Simulation summary

Crystal  Symmetry  Case  Method  Remark  Calculated energy band gap [eV]  expt.
hexagonal rubidium lead phosphide (RbPbP)  P63mc, hexagonal  -  evGW0@PBEsol  -  0.67  -
Sn2SeTe  -  sheet, +1.2% biaxial strain in its plane  LDA  -  0.22  -
monoclinic Sc2Sb2Se3Te3  Pm, monoclinic  -  PBEsol  doubtful: the cells may differ in a second way, such as a distortion that only some of them made, so their differences needn't come from the stated change  0.39  -
alpha-nitrogen (N)  -  -  HSE12  doubtful: the result may owe much to the strain of another method's geometry  10.22  N2 (Pa-3): optical gap 8.5 eV (film, 6 K, VUV absorption)
trigonal SnHf4S7Se3  P3m1, trigonal  -  r2SCAN+D3(BJ)  -  0.84  -
trigonal lanthanum yttrium lutetium oxide (La3Y2LuO9)  P3m1, trigonal  -  HSE12s  -  5.19  -
tetragonal Al4InN2P3  I-4m2, tetragonal  lattice fixed to that of GaAl4N2P3  LDA  -  0.00  -
W2Ru3Ni  Cm  -2.4% biaxial strain in the (100) plane  optPBE-vdW  -  0.00  -